First-principles data

Formula & Space group & Functional & Calculated band gap [eV] & lab value \\
\hline
orthorhombic CaLaO7SbSn & Imma, #74 & HSE06 & 3.32 & - \\
NbNF & Imma & r2SCAN & 0.00 & - \\
monoclinic Ca2Mn2N3 & C2/m, #12 & r2SCAN & 0.00 & - \\
Ca4Bi2O & I4/mmm & HSE06 with spin-orbit coupling & 0.88 & - \\
CsPt5Ga8 & P4/mmm & r2SCAN & 0.00 & - \\
trigonal HgMo2Te4 & P-3m1, #164 & HSE06 & 1.27 & - \\
Cd2Zn2AsPI2 & Pc & r2SCANh & 2.27 & - \\
rhombohedral Ba3Ir6O19Rb & R3, #146 & r2SCAN & 0.00 & - \\
CaLa31O32Se8S16 & Pmm2 & HSE06 & 1.67 & - \\
K2Pd3S4 & Fmmm & HSE06 with spin-orbit coupling & 2.02 & - \\
tetragonal AlN4PZn2 & I-4, #82 & DD-r2SCANH with spin-orbit coupling & 5.12 & - \\
cubic indium(III) sulfide & Ia-3, #206 & HSE06 & 1.61 & In2S3 (I41/amd): band gap = 2.12 eV (powder, optical characterisation) \\